Benchmark for Er3CrS6 (Pnnm)

### Volume
| source | value | notes |
|---|---|---|
| r²SCAN | 19.5 Å³/atom | calculated |
| expt. | 19.48 Å³/atom | 293 K, diffraction |